DFT results

compound	symmetry	system	measured	functional	remark	result
Al8Cr4Dy	I4/mmm	-	-	r2SCAN	4f moments left out	net magnetic moment μ 0.0 μ_B/atom
GaScO3(11-20) surface	P63cm	-	-	r2SCAN	-	E_ads(NH3) on a metal or metalloid ion -1.01 eV
CuCdF4	I4/mcm	-	-	r2SCAN	-	density ρ 5.73 g cm⁻³; energy relative to competing phases -11 meV atom⁻¹; atomisation energy per atom 3.59 eV atom⁻¹
Ta4Fe2N	Fd-3m	-	-	r2SCAN	-	maximum on-site magnetic moment 2.37 Bohr magnetons; net magnetization 0.54 T; absolute spin polarisation at the Fermi level 4 %; E(lowest non-FM order) − E(FM) 30 meV per magnetic atom
Re2Hf	P63/mmc	-	-	r2SCAN	-	volume per atom 17 Å³ per atom
Ga2Te3	Cc	P on Te's site	-	a hydrogen-like model (on r2SCAN+rVV10's band mass)	a hydrogen-like estimate	acceptor transition level relative to the valence band maximum 0.03 eV; deepest defect level measured from the nearest band edge 0.03 eV
Ni9Mg2La(10-14) surface	R-3m	-	-	r2SCAN	-	work function 3.9 eV
Sn2AgNi(02-21) surface	P-3m1	no spin	-	r2SCAN+rVV10	-	work function 4.4 eV
Al2V4CN	P-3m1	-	-	r2SCAN	-	G 138 GPa; E-modulus 333 GPa
AlTa4Ge	I422	face: (1 1 0)	-	a learned potential, on slabs that it relaxed and DFT didn't	-	mean surface energy γ of the equilibrium morphology (slabs relaxed by ML force field, not by DFT) 2.73 J/m²; percentage area of the dominant form in the equilibrium habit, from slabs optimised with a machine-learned interatomic potential and not DFT 38 %; flatness of the Wulff construction from slabs optimized with a machine-learned interatomic potential and not with DFT 1.11; elongation of the Wulff construction from slabs optimized with a machine learning interatomic potential but not with DFT 1; ECS sphericity from MLFF-relaxed slabs without DFT relaxation 0.97; area fraction of {110} facets in the Wulff shape (MLIP-relaxed slabs, no DFT relaxation) 0.00 %
In6Cu6Ca	Immm	-	-	r2SCAN	-	volume per atom 18 Å³ per atom
Sr3FeTiO7	I4mm	-	-	HSE06	-	calculated energy band gap 0.0 eV
IrBi7Sb24S48	P1	-	-	r2SCAN+D4	-	density ρ 5.08 g cm⁻³; energy relative to competing phases 42 meV atom⁻¹
Y3Cu3Sb4	P1	no spin	-	r2SCAN+rVV10	-	E_f -0.6 eV atom⁻¹
Ni3Ba2	P-3m1	-	-	r2SCAN+rVV10	-	interlayer sliding barrier 0.07 meV Å⁻²; energy barrier for interlayer sliding at the more resistant gap if two exist 0.07 meV Å⁻²
AgHg2GaTe4	I-42m	gap: HSE06, wavelength: 589, thickness: 500	-	an independent-particle absorption spectrum (r2SCAN+rVV10, shifted to HSE06's gap)	-	calculated optical absorption edge minus bandgap 0.06 eV; real part of the complex refractive index at 589 nm 3.96; double refraction for 589 nm light 0.033
In2NaAsSe2	I-4m2	-	-	HSE06	-	calculated minimum direct energy gap 1.34 eV; bandgap calculated with spin–orbit coupling (SOC) 1.23 eV
GaMgY	P-62m	-	volume 22.47 Å³/atom (293 K, diffraction)	r2SCAN, at 300 K with vibrations	-	equilibrium volume at 300 K (r2SCAN + phonons) 22.78 Å³ per atom
Zn14LiGe16SbO48	R3	no spin	-	r2SCANh	-	density ρ 6.23 g cm⁻³
Li2KAs	Pmmn	-	-	r2SCAN+rVV10	-	net magnetic moment μ 0.0 μ_B/atom
NiNbGe	Pnma	-	-	r2SCAN	-	volume per atom 14 Å³ per atom
Ge2Se3	P21/c	-	Ge2Se3 (amorphous): optical gap 1.8 eV	r2SCAN+rVV10	-	calculated energy band gap 1.3 eV
Nb2ZrZnO8	P2	-	-	HSE06	-	calculated energy band gap 4.9 eV
SnGa6Te10	C2	-	SnGa6Te10 (rhombohedral, R32): density 5.684 g/cm³ (X-ray diffraction)	r2SCAN+rVV10	-	density ρ 5.58 g cm⁻³; energy relative to competing phases -5 meV atom⁻¹; atomisation energy per atom 3.12 eV atom⁻¹
Ir3GaO8	Immm	-	-	r2SCAN	-	G 108 GPa; E-modulus 285 GPa
NbPt3	P21/m	-	volume 15.35 Å³/atom (diffraction)	r2SCAN	-	volume per atom 16 Å³ per atom
ordered CdTe0.2Se0.8	P3m1	temperature: 300, doping: 20	-	r2SCAN's bands with HSE06's correction to the gap (without spin-orbit coupling)	-	calculated signed gap of the bands employed (below zero for overlapping bands) 0.86 eV
Zn3Ta2O8	C2/c	-	-	r2SCAN	-	G 46 GPa; E-modulus 123 GPa
double perovskite CoCa2TeO6	-	double counting: following, kelvin: 600	-	r2SCAN+DMFT at 600 K	-	magnetic-ion character at the poorer band edge in DMFT, set to 0 if gapless or if a wide band determines the gap 49 %
Zn2CdO3	Cmc21	-	-	HSE06	-	calculated minimum direct energy gap 1.86 eV; bandgap calculated with spin–orbit coupling (SOC) 1.85 eV
SrGe7P10	P1	-	-	r2SCAN	-	E_f -0.2 eV atom⁻¹
Lu2SiO5	C2/c	-	-	HSE06	-	electronic contribution to the dielectric constant 3.06; lowest zone-centre optical mode frequency 71 cm-1; maximum zone-center phonon frequency with LO-TO splitting 1042 cm-1